Within PBEsol, SSc4Se5 (space group C2/m) (+2.4% uniaxial strain parallel to [100]) is found to have a volume of 22.9 Å³/atom.
Within HSE06+D3(BJ), AsO2Sb2 (space group C2/m) is found to have a calculated bandgap energy of 0.78 eV.
Mo2ReTe8V (space group Imm2) was studied in r²SCAN+rVV10, where its E_f equals -0.26 eV per atom.
Within vdW-DF, AuNi7Sn8 (space group P-3m1) is found to have an E_f of -0.01 eV per atom.
Within HSE06, BaGd2Se3 (space group C2/m) (-0.8% biaxial strain in the (100) plane) is found to have a total magnetic moment per atom of 0.00 μB per atom.
Within PBEsol, Na2O (space group Fd-3m) (-1% biaxial strain in the (111) plane) is found to have an E(ε) − E(0) of 0.473 meV atom⁻¹ and a mean in-plane normal stress in the tension-positive convention of -0.184 GPa.
SiF4 (space group C2/c) was studied in rVV10, where its CBM effective mass equals 0.63 m_e.
NOZr3 (space group R-3) (under +2.25% shear between [1-100] and [0001]) was studied in PBEsol, where its near-Fermi-level density of states (DOS, window half-width ≈ 0.2 eV) equals 0.490 states/eV per atom, its E(ε) − E(0) equals 2.482 meV atom⁻¹ and its stress in shear equals 2.497 GPa.
FeV7 (space group I4/mmm) was studied in LDA (VWN), where its near-Fermi-level density of states (DOS, window half-width ≈ 0.2 eV) equals 1.117 states/eV per atom.
Within PBEsol, Co5MnPt4 (space group P4/m) (remark: doubtful) is found to have a total magnetic moment per atom of 1.33 μB per atom.
Within MACE-MPA-0+D3(BJ) (machine-learned potential), HfZr2S6 (space group P-31m) (on the lattice of HfTi2S6) is found to have an incompressibility of 69 GPa.
OTi6 (space group P-31c) ((0001) in-plane biaxial strain of +2%) was studied in r²SCAN, where its perpendicular strain ε_⊥ along the (0001) normal equals -1.116 %.
Within SG4, SrCrO4 (space group Pnma) is found to have a CBM effective mass of 3.72 m_e.
LiErNiSn (space group F-43m) was studied in PBEsol, where its volume equals 16.8 Å³/atom.
CsKAu2Cl8 (space group C2) was studied in PET-MAD-S 1.6+D3(BJ) (machine-learned potential), where its volume equals 28.9 Å³/atom.
Within r²SCAN+rVV10, HgS2Zr (space group R-3m) is found to have a volume of 24.7 Å³/atom.
antiperovskite Ba3OSn was studied in rSCAN, where its volume equals 33.0 Å³/atom. When it is measured, the volume is 32.34 Å³/atom (diffraction).
Co7FeSnTa3 (space group R3m) (at p = 12 GPa) was studied in PBEsol, where its unit-cell edge length a equals 4.670 Å, its lattice constant c equals 22.64 Å, its calculated density equals 13.16 g cm⁻³, its mean distance to the closest neighbouring atom equals 2.431 Å, its minimum first-shell coordination distance d_min of Sn equals 2.725 Å and its longest center-to-vertex distance in the Sn coordination polyhedron equals 2.869 Å.
Within r²SCAN, Ir6MnTi (space group P-6m2) is found to have a volume of 14.1 Å³/atom.
Within r²SCAN+rVV10, C5FeSe5 (space group C2/c) is found to have a calculated density of 3.139 g cm⁻³, a mean distance to the closest neighbouring atom of 1.692 Å, a unit-cell edge length a of 13.56 Å, a unit cell dimension b of 7.682 Å, a lattice constant c of 11.36 Å and a conventional-cell β of 114.0 deg.
Within GFN1-xTB (tight binding), Al4As3Ga2P3 (space group Pm) ((001) in-plane biaxial strain of -0.5%) is found to have a volume of 21.8 Å³/atom.
Sc5Tl3 (space group P4/mmm) was studied in MACE-MPA-0 (machine-learned potential) (remark: doubtful: it relaxed to a cell whose proportions differ from the given one's by over 8%), where its E_f equals -0.22 eV per atom.
Within PBEsol, MoNb2O8 (space group Cmm2) (-3.6% uniaxial strain parallel to [010]) is found to have a calculated bandgap energy of 1.34 eV.
Within r²SCAN, CoCr2O6Sn (space group R3) is found to have a calculated density of 5.993 g cm⁻³, a mean distance to the closest neighbouring atom of 1.987 Å, a unit-cell edge length a of 5.136 Å, a lattice constant c of 13.74 Å and a Co-site bond length averaged over the 6 nearest neighbours of 2.112 Å.